Simulation summary

1. TlZrTaO6 (P4_2nm, tetragonal): HSE06 hybrid DFT computed Eg 3.32 eV
2. zinc antimonate (P-31m, trigonal): r2SCAN meta-GGA computed smallest direct band-gap energy Eg,dir 2.50 eV, computed fundamental gap including spin–orbit effects 2.30 eV; vs experiment: ZnSb2O6 (P42/mnm): band gap 3.35 eV (powder, UV-vis diffuse reflectance); ZnSb2O6 (tri-rutile, P42/mnm): band gap 3.38 eV (single crystal, optical absorption)
3. Sc4PdAu3 (Pmmm): r2SCAN meta-GGA minimum scandium–palladium bond distance d_min 2.87 Å, minimum scandium–gold bond distance d_min 2.89 Å
4. LaMnNi2 (R-3m, rhombohedral): r2SCAN meta-GGA electronic DOS at the Fermi energy 0.56 per eV per atom
5. MgPdPt (P6_3/mmc, hexagonal): r2SCAN meta-GGA electronic DOS at the Fermi energy 0.56 per eV per atom
6. Hf6MnBi2 (P-62m, hexagonal): r2SCAN meta-GGA ΔHf -0.20 eV/atom
7. Rb2GdCl5 (Pnma, orthorhombic): r2SCAN+rVV10 ⟨V_Bader⟩(Rb) 26.2 Å^3, ⟨V_Bader⟩(Gd) 16.3 Å^3, ⟨V_Bader⟩(Cl) 31.8 Å^3
8. SmAgAs2 (P4/nmm, tetragonal): r2SCAN meta-GGA electric field gradient Vzz at Ag 0.41 ×10²¹ V/m², EFG asymmetry parameter η at the Ag site 0.00
9. LaMn5Ge3 (Cmcm, orthorhombic): r2SCAN meta-GGA La 5d PDOS per atom integrated over occupied states 2.1, band center ε_5d − EF of occupied La states -2.83 eV, La 4f PDOS per atom integrated over occupied states 0.2, band center ε_4f − EF of occupied La states -1.70 eV, Mn 3d PDOS per atom integrated over occupied states 5.6, band center ε_3d − EF of occupied Mn states -3.16 eV
10. Lu3TlC (Pm-3m, cubic): r2SCAN meta-GGA (remark: metallic, and in good metals electrons carry most of the heat) B/G 1.15, P-wave velocity VP 4.21 km/s, shear-wave speed cs 2.67 km/s, average sound speed v_avg 2.94 km/s, Debye temperature TD 315 K, lower limit of lattice thermal conductivity 0.69 W/m·K
11. Ba2Pd6BSb (R-3m): r2SCAN meta-GGA Fermi-level DOS projected onto Ba 5d orbitals (per eV per Ba atom) 0.37, Fermi-level DOS projected onto Pd 4d orbitals (per eV per Pd atom) 0.28, Fermi-level DOS projected onto B 2p orbitals (per eV per B atom) 0.49, Fermi-level DOS projected onto Sb 5s orbitals (per eV per Sb atom) 0.042, Fermi-level DOS projected onto Sb 5p orbitals (per eV per Sb atom) 0.62
12. Na2MgHfTe4 (P2/m, monoclinic): r2SCAN+rVV10 shifted to the HSE06 gap index of refraction at 589 nm almost perpendicular to the ab-plane 3.10, index of refraction for b-polarized light (589 nm) 3.81, n (λ = 589 nm, E at 6° to a) 4.10
13. CaCrCuAs2 (I-4m2, tetragonal): r2SCAN meta-GGA volume per atom 19.1 Å^3/atom
14. Cd4BeTe5 (I-4, tetragonal): r2SCAN+rVV10 ⟨V_Bader⟩(Cd) 24.2 Å^3, ⟨V_Bader⟩(Be) 3.1 Å^3, ⟨V_Bader⟩(Te) 43.3 Å^3
15. Sc5Bi2Sb2 (Cmce, orthorhombic): r2SCAN meta-GGA volume per atom 24.8 Å^3/atom
16. RhRuF6 (P312): r2SCAN meta-GGA ΔHf -1.82 eV/atom